PtAs2 (platinum diarsenide) (space group No. 205) by HSE06+D3 → formation energy from the elements -0.69 eV per atom [experimental value: formation enthalpy -176 kJ/mol (give or take 0.051, at 298 K, from decomposition pressures by torsion effusion)]
PbBiO2Cl (space group Cmcm) by LDA → theoretical smallest valence-to-conduction band separation at the same k-point 1.98 eV [experimental value: optical gap 2.45 eV (at an unstated temperature, by diffuse reflectance, on a powder)]
Magnéli phase V5O9 by BLYP → magnetization M 0.50 μB per atom
CsCl-type IrAl, r2SCAN-optimized structure by RPA → cohesive energy per atom 6.22 eV per atom
manganese(II) aluminate spinel by PBE+U → C33 244 GPa, C44 107 GPa, C66 107 GPa [experimental value: C44 124.9 GPa (single crystal, Brillouin scattering)]
TiB (space group Pnma) by vdW-DF-cx → lattice parameter a 6.078 Å, cell parameter along the b axis 3.043 Å, c-axis length 4.534 Å [experimental value: a = 6.14, b = 3.06, c = 4.57 Å (polycrystal, Debye-Scherrer X-ray powder diffraction, on the paper's own axes)]
Co2B (space group I4/mcm) by revTPSS → average volume per atom 8.4 Å³ per atom [experimental value: volume 8.85 Å³/atom (diffraction)]
Fe4O5 (space group No. 63) by revPBE (remark: in its own antiferromagnetic order) → magnetization M 0.00 μB per atom
Bi2Ga4O9 (space group No. 55) by BLYP → bulk modulus K 81 GPa [experimental value: bulk modulus 102 GPa (synchrotron powder XRD in diamond anvil cell)]
Sr(NO3)2 (strontium dinitrate) (space group No. 205) by r²SCANh → G (polycrystalline average) 13.7 GPa, polycrystalline Young's modulus E 36.6 GPa, isotropic Poisson's ratio 0.335, C11 48.1 GPa, C12 31.4 GPa, C13 31.4 GPa [experimental value: shear modulus 13.8 GPa (298 K, Hill average of single-crystal elastic constants), Young's modulus 36 GPa (298 K, Hill average of single-crystal elastic constants), Poisson's ratio 0.347 (293 K, Hill average of single-crystal elastic constants), C11 42.55 GPa (cubic, single crystal, 293 K), C12 29.21 GPa (293 K, ultrasonic)]
PbHfO3 (space group Pbam) by r²SCAN+D3 (remark: of the electrons alone, at long wavelengths) → index of refraction (n) 2.36, refractive index anisotropy (Δn) 0.0405
α-caesium chloride (space group No. 221) by PET-MAD, Reuss's bound at 300 K, on a structure that the potential relaxed and DFT didn't → bulk modulus K 16 GPa [experimental value: bulk modulus 18.1 GPa (single crystal, 298 K, from single-crystal elastic constants)]
CsCl-type LuIr by AM05 → average volume per atom 18.2 Å³ per atom [experimental value: volume 18.50 Å³/atom (diffraction)]
B2 titanium nickelide (space group No. 221) by B3LYP → average volume per atom 14.1 Å³ per atom [experimental value: TiNi (P21/m): volume 13.68 Å³/atom (diffraction)]
Ba2BiInSe5 (space group No. 36), geometry optimized at the r²SCAN+rVV10 level by PBE0 → theoretical E_g 2.40 eV [experimental value: band gap 1.4 eV]
BaSn2S5 (space group No. 56), geometry optimized at the r²SCAN+rVV10 level by an optimally tuned hybrid with spin-orbit coupling → theoretical E_g 2.86 eV [experimental value: BaSn2S5 (orthorhombic): band gap 2.35 eV (single crystal, approximate value)]
caesium silver antimony chloride double perovskite by r²SCAN+D3 → theoretical E_g 1.60 eV
K3CdB5O10 (space group P21/c) by RPBE (remark: it relaxed far from the starting structure) → lattice parameter a 8.075 Å, cell parameter along the b axis 20.062 Å, c-axis length 8.702 Å, angle between the a and c axes 120.95 degrees
BaEr2CuO5 (Er-211) (space group No. 62), r2SCAN-optimized structure by PBEsol+U (remark: on the structure from r²SCAN) → ε_∞ 5.17
LiInS2 (lithium indium disulfide) (space group No. 33), r2SCAN-optimized structure by HSE06 → theoretical E_g 3.33 eV [experimental value: band gap 3.57 eV (orthorhombic)]
crocoite (lead(II) chromate) by revPBE+D3 (remark: D3 may have made this false) → theoretical smallest valence-to-conduction band separation at the same k-point 1.98 eV [experimental value: band gap 2.3 eV (monazite, monoclinic P21/n, optical absorption)]
CePt2 (space group Fd-3m) by HSEsol → lattice parameter a 7.695 Å [experimental value: a = 7.73 Å (MgCu2 type (C15), X-ray diffraction)]
carobbiite (potassium fluoride) by rVV10 (remark: without LO-TO splitting) → highest optical phonon frequency at Γ 200 cm-1 [experimental value: highest zone-centre phonon 185.8 cm⁻¹]
Cs2CdGe3S8 (space group No. 19), geometry optimized at the r²SCAN+rVV10 level by CAM-B3LYP → theoretical smallest valence-to-conduction band separation at the same k-point 6.16 eV [experimental value: band gap 3.38 eV (orthorhombic)]